Simulation summary

rhombohedral In3GaSe4 in R3m, (0001) in-plane biaxial strain of +3% / r²SCAN+D3(BJ) / unit-cell parameter a 4.070 angstrom / lattice constant c 49.02 angstrom / D_calc 5.172 g/cm³ / average distance from each atom to its closest neighbor 2.626 angstrom / shortest center-to-vertex distance in the Ga coordination polyhedron 2.560 angstrom / maximum distance from Ga to its first-shell neighbors 2.621 angstrom
L12 FePd3 in Pm-3m, (110) in-plane biaxial strain of +3% / SevenNet-l3i5 (machine-learned potential) / elastic strain energy 25.01 meV per atom / average in-plane normal stress (+ tensile, − compressive) 9.026 GPa
enargite (Cu3AsS4) / HSE06 (remark: doubtful: the result may owe much to the strain of another method's geometry) / computed energy band gap 1.0 eV; vs experiment: band gap 1.24 eV
magnesite (MgCO3) in R-3c, -1.5% uniaxial strain along [1-100] / vdW-DF3-opt2 / computed energy band gap 5.1 eV
trigonal MgZn3Se2Te2 in P3m1 / LDA / E_f -0.6 eV per atom
tetragonal GaAl4N2As3 in I-4m2 / PET-OMat-S (machine-learned potential) / lowest optical phonon frequency at Γ (imaginary shown as negative) 75.88 cm^-1
Y2RuNiZn in Imm2, +2% biaxial strain in the (001) plane, other dimensions held / r²SCAN / lowest optical phonon frequency at Γ (imaginary shown as negative) 84.58 cm^-1
rhombohedral Cd3HgSe4 in R3m / Stillinger-Weber (force field) (remark: without LO-TO splitting) / top zone-centre optical mode 257 cm^-1
SiC in Imm2 / evGW0@r²SCAN / computed direct gap E_g,dir 2.488 eV; vs experiment: SiC (cubic, F-43m): smallest direct gap 6.0 eV (300 K)
hexagonal Au3Ag2In in P-6m2, +1.5% shear, axes [11-20] and [0001] / GGA-PBEsol / lowest optical phonon frequency at Γ (imaginary shown as negative) 31.61 cm^-1
monoclinic Pb2ZnO2Br2 in C2/m / BEEF-vdW / hole effective mass m_h* harmonically averaged over directions 1.081 m_e / Voigt–Reuss–Hill shear modulus 14.65 GPa / Hill-averaged Young's modulus 36.99 GPa / Poisson's ratio (Voigt–Reuss–Hill average) 0.263
triclinic Sr2Se3S3 in P1 / LDA / computed energy band gap 0.7 eV
rhombohedral Zn3MoO6 in R3 / GGA-PBEsol (remark: without LO-TO splitting) / top zone-centre optical mode 784 cm^-1
trigonal NaBaLaCl6 in P3 / HSE06 (remark: without LO-TO splitting) / top zone-centre optical mode 225 cm^-1
Pb2SbAsO4I2 in Amm2 / rSCAN / volume 21 Å³ per atom
rhombohedral Na2MnSnCl6 in R3 / r²SCAN (remark: without LO-TO splitting) / top zone-centre optical mode 249 cm^-1